LaPtAl4 (space group Cmcm) by r²SCAN+rVV10 -> formation energy -0.78 eV per atom
Y16SnC7S8 (space group P-1) by HSE06 -> formation energy -1.39 eV per atom
Zn4Cr3Mo(P2O7)4 (space group P1) by r²SCAN+U -> formation energy -2.27 eV per atom
Ta4Nb2C5 (space group C2/m) by LDA -> formation energy -0.71 eV per atom
Ca6Pt5 (space group Immm) by r2SCAN -> formation energy -0.91 eV per atom
scheelite CaWO4 by r²SCAN+U -> formation energy -2.81 eV per atom; vs measured: formation enthalpy = -387 kcal/mol (298 K)
Ga(IO3)3 (space group P6_3) by r2SCAN -> formation energy -0.65 eV per atom
Sc6Fe8Ga2B32O (space group Cm), spin polarization neglected by r2SCAN -> formation energy -0.39 eV per atom
Ca3InV4(PO4)8 (space group Cm) by r²SCAN+U -> formation energy -2.68 eV per atom
NiGe8As7Te20 (space group Cm) by r²SCAN+rVV10 -> formation energy -0.01 eV per atom
Cu8CdBe15Ga8Te32 (space group P-4) by HSEsol -> formation energy -0.43 eV per atom
Cu3In3O8 (space group C2/m) by r2SCAN -> formation energy -1.21 eV per atom
BaCu2SnS4 (space group P3_121) by r²SCANh -> formation energy -1.01 eV per atom
PrCu4Ga8 (space group I4/mmm) by r2SCAN -> formation energy -0.23 eV per atom
Hf2Sb2H (space group P-4m2) by r2SCAN -> formation energy -0.50 eV per atom
ordered Ag2GeTe0.25SeS1.75 (space group P1) by r²SCANh -> formation energy -0.29 eV per atom
AlGe2Bi (space group I-42d) by r²SCAN+rVV10 -> formation energy 0.13 eV per atom
MnFe3O5 (space group Cmcm) by r²SCAN+U -> formation energy -1.69 eV per atom
Zr4Ga3Ge (space group Pmma) by r2SCAN -> formation energy -0.77 eV per atom
Sc5Ge2 (space group C2/c) by r²SCAN+rVV10 -> formation energy -0.65 eV per atom
VF3 (space group R-3c) by r²SCAN+rVV10 -> formation energy -3.31 eV per atom; vs measured: formation enthalpy = -1263 kJ/mol (quoted experimental enthalpy)
LiZnGe (space group P-6m2) by r²SCAN+rVV10 -> formation energy -0.27 eV per atom
Tb2Ta3Si4 (space group P2_1/c) by r2SCAN -> formation energy -0.81 eV per atom
InS (space group I4/mcm) by r²SCAN+rVV10 -> formation energy -0.57 eV per atom; vs measured: InS (Pnnm): formation enthalpy = -138.1 kJ/mol (298.15 K)